Simulation summary

Q: What does MACE-MPA-0+D3(BJ) (machine-learned potential) give for tetragonal SrHfO3?
A: The formation energy is -3.65 eV per atom.
Experimentally, SrHfO3 (Pnma) has a formation enthalpy of -1784 kJ/mol (298 K, Kubaschewski's thermochemical tables).

Q: What does SevenNet-0 (machine-learned potential) give for Ca2SiO4 in P63mc?
A: The formation energy is -2.89 eV per atom.
In experiments on Ca2SiO4 (phase not stated), the formation enthalpy is -2315.2 kJ/mol (298 K).

Task: estimate the DFT-PBEsol result for Ge3S2Se in Immm.
Answer: formation energy -0.26 eV per atom

Task: estimate the DFT-PBE result for Al4Ga3As7 in R3m (R3m order with 14% unlike pairs).
Answer: formation energy -0.43 eV per atom

Q: What does PBE+U give for GdHo2AlO6 in Cmc21?
A: The formation energy is -3.85 eV per atom.

Q: What does TPSS give for Hf2SnO6 in P-3m1 (remark: doubtful: it includes the strain energy of another functional's geometry)?
A: The formation energy is -2.90 eV per atom.

Task: estimate the PET-OMat-S (machine-learned potential) result for CsTlH2 in R-3m (remark: doubtful: it relaxed to a cell whose proportions differ from the given one's by over 8%).
Answer: formation energy 0.13 eV per atom

Task: estimate the DFT-PBEsol result for Mg4CdHgAs4 in Pm.
Answer: formation energy -0.39 eV per atom

Task: estimate the DFT-PBE result for Sn2TiTaO6 in P4/mmm.
Answer: formation energy -2.08 eV per atom

Q: What does DFT-PBE give for Ba2PbHf3O9 in P4/mmm?
A: The formation energy is -3.11 eV per atom.

Q: What does DFT-PBE give for Tb3Ni4Ge4 in Immm?
A: The formation energy is -0.72 eV per atom.

Task: estimate the PET-OMat-S (machine-learned potential) result for HgCdSSe in Pmm2.
Answer: formation energy -0.39 eV per atom